Task: estimate the PBEsol+D3(BJ) result for LaH2Br (space group R-3m, rhombohedral) (remark: without LO-TO splitting).
Answer: highest-frequency Γ mode without LO–TO splitting 1149 1/cm

Q: What does HSE06 give for Al4InGaN2 (space group P-6m2, hexagonal)?
A: The E_f is -0.34 eV/atom.

Task: estimate the PBEsol result for HfNb4 (space group C2/m).
Answer: θ_D from elastic constants 236.7 K

Task: estimate the rVV10 result for C2H4Sb4 (space group P2_1/c, monoclinic).
Answer: cell volume per atom 18.6 Å3/atom

Q: What does MS-PBEl give for CaFeCoC2 (space group I-4m2)?
A: The cell volume per atom is 11.7 Å3/atom.

Q: What does r2SCAN+D3(BJ) give for Sr2NiO2Br2 (space group I4/mmm, tetragonal) (spins alternating (110) planes)?
A: The theoretical energy gap is 0.00 eV.

Q: What does HSE06 give for BaPdPO6 (space group P312, trigonal) (remark: doubtful: the average over energy may be far from the value at the Fermi level itself, and can even change the other way)?
A: The average DOS within approximately ±0.2 eV of the Fermi level is 0.441 states/eV per atom.

Task: estimate the HSE12s result for WRu3CoSi5 (space group P4mm, tetragonal) (+2.4% biaxial strain in the (001) plane).
Answer: theoretical energy gap 0.00 eV

Task: estimate the r2SCAN result for SnGe11 (space group C222, orthorhombic) (-1.5% biaxial strain in the (010) plane).
Answer: cell volume per atom 23.3 Å3/atom

Task: estimate the SevenNet-0 (machine-learned potential) result for MgZnZr2P4O16 (space group C2/m, monoclinic).
Answer: lowest ω_opt(Γ) (< 0 if imaginary) -56.05 1/cm

Task: estimate the r2SCAN result for CsNaCd2Sb2 (space group P-3m1, trigonal) (+3% uniaxial strain along [1-100]).
Answer: mean transverse strain ε_trans -1.016 %

Q: What does HSE03 give for CrPtPd6 (space group P4/mmm, tetragonal)?
A: The cell volume per atom is 15.0 Å3/atom.

Q: What does HSE06 give for PbFBr (space group Cmcm, orthorhombic) (remark: doubtful)?
A: The hole effective mass (harmonic mean over directions) is 0.511 m0.

Q: What does MS1 give for TiZnAl (space group P63/mmc) (remark: doubtful)?
A: The average DOS within approximately ±0.2 eV of the Fermi level is 0.483 states/eV per atom.

Q: What does r2SCAN give for SnGe2O6 (space group P-31m, trigonal)?
A: The elastic constant C33 is 333.1 GPa, the elastic constant C44 is 140.5 GPa, the Hill-averaged Poisson ratio is 0.266, the polycrystalline longitudinal sound velocity is 7.853 km s⁻¹, the speed of sound (shear waves, polycrystal) is 4.437 km s⁻¹ and the θ_D from elastic constants is 678.4 K.

Q: What does MACE-MPA-0 (machine-learned potential) give for MoPd8 (space group I4/mmm, tetragonal)?
A: The lowest ω_opt(Γ) (< 0 if imaginary) is 102.0 1/cm.

Q: What does DD-RSH-CAM give for H3PO4 (space group Cm, monoclinic)?
A: The theoretical min. direct gap is 11.49 eV.

Task: estimate the SG4 result for C12H4N2Se2 (space group P-1, triclinic) (remark: doubtful).
Answer: hole effective mass (harmonic mean over directions) 3.129 m0

Task: estimate the SCAN result for C15 TaV2 (space group Fd-3m) (remark: doubtful: it includes the strain energy of another functional's geometry).
Answer: E_f -0.10 eV/atom

Q: What does r2SCAN+D3(BJ) give for CS2 (space group P42/mnm) (+1.5% biaxial strain in the (001) plane) (remark: without LO-TO splitting)?
A: The highest-frequency Γ mode without LO–TO splitting is 1545 1/cm.
Experimentally, unstrained CS2 (Cmce) has a highest zone-centre phonon of 1530 cm⁻¹ (ATR infrared).

Q: What does SCAN+rVV10 give for BiSb2Te3 (space group P-3m1)?
A: The cell volume per atom is 32.3 Å3/atom.

Task: estimate the r2SCAN result for Cu5Co7 (space group P3m1, trigonal).
Answer: average DOS within approximately ±0.4 eV of the Fermi level 0.648 states/eV per atom, degree of spin polarisation around E_F -56.72 % and maximum local spin moment 1.925 Bohr magnetons

Q: What does rSCAN give for MgRhNiIn (space group F-43m, cubic)?
A: The average DOS within approximately ±0.2 eV of the Fermi level is 0.534 states/eV per atom and the average Fermi velocity is 4.612 10⁵ m/s.

Task: estimate the HSE06 result for Eu3MgPt4 (space group P4/mmm, tetragonal).
Answer: net magnetic moment μ 2.63 μB per atom